In6PAs4Sb (P3m1, No. 156); GFN1-xTB (tight binding); V/N 29 Å³/atom
InTe (P6_3/mmc, No. 194); PBE+D3(BJ); V/N 35 Å³/atom [experimental value: InTe (Fm-3m): volume 29.22 Å³/atom (diffraction)]
Al3B3N4Sb2 (Amm2, No. 38); PBE+D3(BJ); V/N 14 Å³/atom
K5AuCSe (R3m, No. 160); PBE (remark: doubtful); V/N 41 Å³/atom
W3MoO12 (Cm, No. 8), -2.4% uniaxial strain along [100]; PBEsol; V/N 14 Å³/atom
AlB2Sb3 (P-6m2, No. 187); PBE+D3(BJ); V/N 22 Å³/atom
Ca2Mn2Ga (C2/c, No. 15); PBE; V/N 23 Å³/atom
Sr2Bi2O5 (P2_1/c, No. 14); PBEsol; V/N 17 Å³/atom
Mo6Cu7 (R-3m, No. 166), +3% biaxial strain in the (0001) plane; MACE-MPA-0 (machine-learned potential); V/N 14 Å³/atom
δ-Pd2Al3 (P-3m1), -3% biaxial strain in the (11-20) plane; MEAM (force field); V/N 14 Å³/atom
Co3Ni2Si10 (C2/m, No. 12); PBE; V/N 13 Å³/atom
Li4Fe4As3Bi (P4mm, No. 99), spins ferromagnetic; PBEsol; V/N 15 Å³/atom
rutile NbO2 (P42/mnm); LDA; V/N 11 Å³/atom [experimental value: NbO2 (I41/a): volume 11.72 Å³/atom (diffraction)]
In6P5Sb (Cm, No. 8); GFN1-xTB (tight binding); V/N 28 Å³/atom
Nb2W2Mo (I4/mmm, No. 139), +1.5% biaxial strain in the (001) plane; PBE; V/N 17 Å³/atom
ZrWMo2S8 (Pmm2, No. 25), +1% uniaxial strain along [100]; optB88-vdW; V/N 19 Å³/atom
KS3I (R3m); PBEsol; V/N 29 Å³/atom
Ta3V8W (R3m, No. 160), -1.2% biaxial strain in the (0001) plane; PET-OMat-S (machine-learned potential); V/N 15 Å³/atom
WSeTe (R3m, No. 160); rev-vdW-DF2; V/N 24 Å³/atom
LiZrS2 (R3m, No. 160); PET-OMat-S (machine-learned potential); V/N 18 Å³/atom
Cu4ScGa3O8 (P-3m1); PBE; V/N 12 Å³/atom
ZnSiN2 (P3m1), +2.4% biaxial strain in the (0001) plane; PBE+D3(BJ); V/N 11 Å³/atom
HfWO4 (P4/mmm, No. 123), -1.5% uniaxial strain along [001]; MACE-MPA-0 (machine-learned potential); V/N 11 Å³/atom
CoNiTe2 (P-3m1, No. 164); SevenNet-l3i5 (machine-learned potential); V/N 18 Å³/atom
TiWN (P3m1); PET-OMAD-S (machine-learned potential); V/N 12 Å³/atom
CaCd2ZnO4 (P3m1, No. 156); PET-OMat-S (machine-learned potential); V/N 16 Å³/atom
WReSSe3 (P3m1, No. 156); PBE+D3(BJ); V/N 19 Å³/atom
KCu4As2 (R-3m, No. 166); PW91; V/N 18 Å³/atom
MoAl2 (I4/mmm, No. 139); PBE; V/N 16 Å³/atom
Li2VCo3O8 (R3m, No. 160); PET-OMat-S (machine-learned potential); V/N 9 Å³/atom
Co3S4 (Fd-3m, No. 227), +0.5% biaxial strain in the (001) plane; MACE-MPA-0 (machine-learned potential); V/N 14 Å³/atom [experimental value: unstrained Co3S4 (Fd-3m): volume 14.91 Å³/atom (diffraction)]
Co3Ge2S2 (R-3m, No. 166), +1.2% uniaxial strain along [0001]; PBEsol; V/N 13 Å³/atom